First-principles data

trigonal Pb2 S2 Sn1 Te1 in P3m1 was studied in DFT (r2SCAN), where its V/N equals 28.5 Å³/atom.

Within DFT-LDA, HfSe2 in R-3m (at 2 GPa) is found to have a V/N of 22.8 Å³/atom.

Within r²SCAN+D4+SOC, orthorhombic magnesium diazide (MgN₆) in Fddd (remark: doubtful: it relaxed to a cell whose proportions differ from the given one's by over 8%) is found to have a V/N of 15.8 Å³/atom.

3R-MoS2 in R3m was studied in optPBE-vdW, where its V/N equals 18.8 Å³/atom. When it is measured, the volume is 17.68 Å³/atom (diffraction).

monoclinic Na1 Rb1 S2 Zn1 in C2/c was studied in r²SCAN+D3(BJ), where its V/N equals 24.8 Å³/atom.

Within r²SCAN+rVV10, rhombohedral Au1 Ga1 O2 in R3̄m (under 15 GPa) is found to have a V/N of 11.1 Å³/atom.

monoclinic In1 S6 Sc3 Tl2 in C2/m was studied in DFT (r2SCAN), where its V/N equals 23.1 Å³/atom.

cubic manganese hexafluorozirconate (biaxially strained by -0.5% in the (001) plane) was studied in DFT (PBEsol), where its V/N equals 17.2 Å³/atom.

orthorhombic ordered Y₂Hf₀.₅Zr₀.₅P₃ in Cmmm was studied in vdW-DF2, where its V/N equals 22.4 Å³/atom.

Within DFT (PBEsol), kagome-staircase nickel orthovanadate is found to have a V/N of 10.3 Å³/atom. As measured, Ni3V2O8 (Cmce) has a volume of 10.65 Å³/atom (diffraction).

Within DFT (r2SCAN), rhombohedral ordered Mg₀.₄Cd₀.₄Hg₀.₂Te in R3m is found to have a V/N of 34.7 Å³/atom.

Ti6O in P-31m (-2% uniaxial strain along [11-20]) was studied in CHGNet 0.3.0 (machine-learned potential), where its V/N equals 15.5 Å³/atom. Experiment gives unstrained Ti6O (P-31m) a volume of 15.43 Å³/atom (diffraction).

rhombohedral Ge1 In1 Te2 in R3̄m (uniaxially strained by +1% along [11̄00]) was studied in optB88-vdW, where its V/N equals 29.4 Å³/atom.

wurtzite zinc monoselenide in P6₃mc was studied in WC, where its V/N equals 23.0 Å³/atom. When ZnSe (P63mc) is measured, the volume is 22.39 Å³/atom (diffraction).

Within r²SCAN+D3(BJ)-ATM, Mg2TiO4 in P-3m1 is found to have a V/N of 11.2 Å³/atom.

Within DFT (r2SCAN), Hg4BeS4Se in R3m is found to have a V/N of 24.2 Å³/atom.

cubic Al1 Ir1 Mn1 Ta1 in F4̄3m (uniaxially strained by +0.75% along [111]) was studied in DFT-LDA, where its V/N equals 13.6 Å³/atom.

Within DFT (PBEsol), tetragonal Al1 Ir1 Zn2 in I4̄m2 is found to have a V/N of 13.6 Å³/atom.

Within GAM, tetragonal ordered In₀.₅Ga₀.₅Sb₀.₅P₀.₅ in P4/nmm is found to have a V/N of 26.8 Å³/atom.

Ga4PSb3 in Cm (-0.8% biaxial strain in the (001) plane) was studied in hybrid DFT (HSE06), where its V/N equals 26.3 Å³/atom.

Within CHGNet 0.3.0 (machine-learned potential), SiO2 in C2 (+1.5% uniaxial strain along [100]) is found to have a V/N of 17.5 Å³/atom. In the lab, unstrained SiO2 (P3121) shows a volume of 12.56 Å³/atom (diffraction).

orthorhombic barium metaniobate (BaNb₂O₆) in Pbam was studied in DFT (r2SCAN), where its V/N equals 13.9 Å³/atom. Measurements on BaNb2O6 (P21/c) find a volume of 13.86 Å³/atom (diffraction).

Within hybrid DFT (HSE06), trigonal ordered Ba₀.₅Ca₀.₅ZnGe in P3̄m1 is found to have a V/N of 24.7 Å³/atom.

Ba2LuFeO6 in Fm-3m was studied in LAK (remark: not the ground state), where its V/N equals 13.9 Å³/atom.